Simulation summary

[r²SCAN] Mn5FeSi2 (space group #115): V/N = 11.4 Å³/atom
[GGA-PBE] RbAgO (space group #139): formation energy = -0.77 eV per atom
[r²SCAN] indium sesquioxide (space group #62): V/N = 11.9 Å³/atom [measured: In2O3 (R-3c): volume = 12.61 Å³/atom (diffraction)]
[HSE06] Al(CO3)F (space group #190): calculated direct gap E_g^dir = 8.55 eV, density = 2.34 g/cm³, decomposition energy (negative if stable) = -4 meV per atom
[r²SCAN] Rb2PaTaSe6 (space group #187): net spin moment = 0.00 μ_B/atom
[r2SCAN+U] Cs2VF6 (space group #139) (remark: the magnetic order is undecided): net spin moment = 0.11 μ_B/atom
[r²SCAN] tellurium(IV) oxide (space group #206): net spin moment = 0.00 μ_B/atom
[GGA-PBE] Pt5P2 (space group #15): density = 15.04 g/cm³, decomposition energy (negative if stable) = 174 meV per atom, atomization energy per atom = 5.18 eV per atom, electronic DOS g(E_F) = 0.48 per eV per atom
[r2SCAN+rVV10] Na2Sr(OH)2S·6H2O (space group #99): net spin moment = 0.00 μ_B/atom
[GGA-PBE] vanadium(II) sulfide (space group #186): formation energy = -0.90 eV per atom [measured: VS (phase not stated): formation enthalpy = -188 kJ/mol (298 K)]
[r2SCAN+U] La2CrO2I4 (space group #12): formation energy = -2.21 eV per atom
[r2SCAN+U] Na3Sr2Bi5Ni2O18 (space group #8) (remark: the magnetic order is undecided): maximum local moment m_max = 1.67 Bohr magnetons, saturation magnetisation μ_0M_s = 0.10 T, abs((N_↑ − N_↓)/(N_↑ + N_↓)) at E_F = 78 %, energy of the lowest non-ferromagnetic order relative to the ferromagnetic state = 0.0 meV per magnetic atom
[AFQMC on cohesion (against r2SCAN+rVV10)] triberyllium diphosphide (space group #115): AFQMC correction to E_coh = -0.21 eV per atom
[r²SCAN] Na2CaO2 (space group #9): V/N = 14.8 Å³/atom
[r²SCAN] Si7P3H13 (space group #160): net spin moment = 0.00 μ_B/atom
[r2SCAN+rVV10] CsMgP (space group #129): formation energy = -0.81 eV per atom